DFT results

formula & space group & case & theory & volume [Å³/atom] & observed \\
\hline
tetragonal Be3ZnO4 & I-42m & - & MACE-MPA-0 (machine-learned potential) & 8.2 & - \\
ZrCl & R-3m & - & PBE+D3(BJ) & 22.2 & volume = 22.37 Å³/atom (diffraction) \\
β-HGaO2 & Pmn21 & - & DFT (PBE) & 8.2 & HGaO2 (Pnma): volume = 8.21 Å³/atom (303 K, diffraction) \\
monoclinic Ti3N2P2 & P2_1/m & - & DFT (PBEsol) & 14.9 & - \\
monoclinic SnGeSiSe6 & P2 & (100)-plane biaxial strain: +0.8% & DFT (PBEsol) & 35.5 & - \\
tetragonal Sn2HfRuO6 & P4/mmm & - & MACE-MPA-0 (machine-learned potential) & 13.5 & - \\
tetragonal HfSnO4 & P-4m2 & - & vdW-DF-cx & 11.3 & - \\
tetragonal Sr2TiSnO6 & P4/mmm & P = 16 GPa & DFT-LDA & 11.4 & - \\
W3Mo & R-3m & - & PET-OMat-S (machine-learned potential) & 16.1 & - \\
HfO2 & I4/m & - & WC & 13.9 & HfO2 (P21/c): volume = 11.53 Å³/atom (diffraction) \\
tetragonal NiHgSn4 & P4/mmm & P = 6 GPa & DFT (PBEsol) & 23.3 & - \\
cubic palladium diselenide & Pa-3 & initially orthorhombic Pbca & r²SCAN+rVV10 & 19.9 & PdSe2 (Pbca): volume = 21.20 Å³/atom (diffraction) \\
monoclinic ZrWMo2N4 & P2/m & (010)-plane biaxial strain: +1% & PET-MAD-S 1.6 (machine-learned potential) & 10.7 & - \\
monoclinic WMo3S8 & Cm & +1.5% strain applied along the [001] axis & PET-OMat-S+D3(BJ) (machine-learned potential) & 17.7 & - \\
rhombohedral In2PSb & R3m & - & SevenNet-l3i5 (machine-learned potential) & 31.6 & - \\
tetragonal CrMn2GaN & P4/mmm & (001)-plane biaxial strain: -1% & DFT-LDA & 10.1 & - \\